DFT results

crystal	symmetry	system	functional	remark	E_form [eV atom⁻¹]	lab value
LiHg3	#194	-	r2SCAN+D3(BJ)	doubtful: it includes the strain energy of another functional's geometry	-0.23	formation enthalpy = -112.1 kJ/mol (291 K, thermochemical data quoted from Bichowsky and Rossini)
YNiAl	P-62m	-	PET-OMat-S (machine-learned potential)	-	-0.61	-
ZrNCl	R-3m	sheet, 1 layer	r2SCAN+rVV10	-	-2.19	-
In3Al2GaZn3O12	#8	-	SevenNet-l3i5 (machine-learned potential)	-	-1.91	-
FeB-type HfSi	-	-	PET-OMAD-S (machine-learned potential)	-	-0.90	formation enthalpy = -34 kcal/mol (298 K, listed as formation energy)
Hf2Ti2AlN3	P63/mmc	-	DFT (PBE)	-	-1.46	-
Sc2Pb4NbBiO12	#25	-	DFT (PBEsol)	-	-2.02	-
W2Ta2S3TeSe4	#156	-	rVV10	-	-0.65	-
1T-HfS2	P-3m1	-	DFT (PBEsol)	doubtful: it includes the strain energy of another functional's geometry	-1.69	-
β-PbO	Pbcm	-	DFT-LDA	doubtful: it includes the strain energy of another functional's geometry	-1.33	formation enthalpy = -217.3 kJ/mol (massicot, 298 K)
LaYSc2O6	#8	-	SevenNet-l3i5 (machine-learned potential)	-	-3.44	-
orthorhombic SnSe	#62	isolated sheet, 1 layer thick	r2SCAN meta-GGA	doubtful: it includes the strain energy of another functional's geometry	-0.36	-
TiS3	#11	isolated sheet, 1 layer thick	optB88-vdW	-	-1.19	-
AlIn3PAs3	#6	-	DFT (PBEsol)	-	-0.24	-
ZrTaN2	P-6m2	-	DFT (PBE)	-	-1.36	-
Na2CdSnSe4	#12	-	PET-OMat-S (machine-learned potential)	-	-0.71	-